Simulation summary

Within DFT-PBE, Cu₆InBi (Pmm2, no. 25) (under biaxial strain of +3.6% in the (001) plane) is found to have a density of states within about 0.2 eV of the Fermi energy of 0.299 states/eV per atom, a total energy per atom referenced to zero strain of 11.72 meV per atom and a ⟨σ∥⟩ (tension positive) of 3.243 GPa. InGa₂AlO₆ (R3, no. 146) (uniaxially strained by -3% along [11̄00]) was studied in MACE-MPA-0 (machine-learned potential), where its V/N equals 10.3 Å3/atom. Within DFT (LDA), Sr₂BiTaO₆ (I4/m, no. 87) (in the unit cell of Ca₂BiTaO₆) is found to have a calculated band gap of 2.38 eV. Ba₃Ti₂SnO₉ (Cmmm, no. 65) (under biaxial strain of +2% in the (001) plane) was studied in DFT-PBE, where its V/N equals 14.0 Å3/atom. Within DFT (LDA), ZrTi₄Nb₃N₈ (R3m, no. 160) (uniaxially strained by +3% along [0001]) is found to have a V/N of 10.0 Å3/atom. W₂TeO₉ (Cmmm, no. 65) (uniaxially strained by -1.2% along [100]) was studied in PET-OMat-S (machine-learned potential), where its V/N equals 15.3 Å3/atom. Within DFT (LDA), Ge₃Hf₃N₈ (R3, no. 146) is found to have an average electron effective mass of 0.32 m_0. RuNiAl₂ (P4/mmm, no. 123) (under biaxial strain of +2% in the (001) plane) was studied in PET-OMat-S (machine-learned potential), where its V/N equals 13.2 Å3/atom. Within LDA+U, Cd2MnS3 (Imm2) is found to have a total magnetic moment per atom of 0.83 μB per atom. Within DFT-PBE, Y2GaAlN4 (P3m1) is found to have a bulk elastic modulus of 124 GPa. A sheet of In5GaTe2Se4 (-3% biaxial strain in its plane) was studied in revPBE (remark: doubtful), where its electron affinity (EA) equals 3.59 eV. Experimentally, VF3 (R-3c) has a volume of 12.95 Å³/atom (diffraction). VF₃ (R3̄c, no. 167) was studied in DFT-PBE, where its V/N equals 13.5 Å3/atom.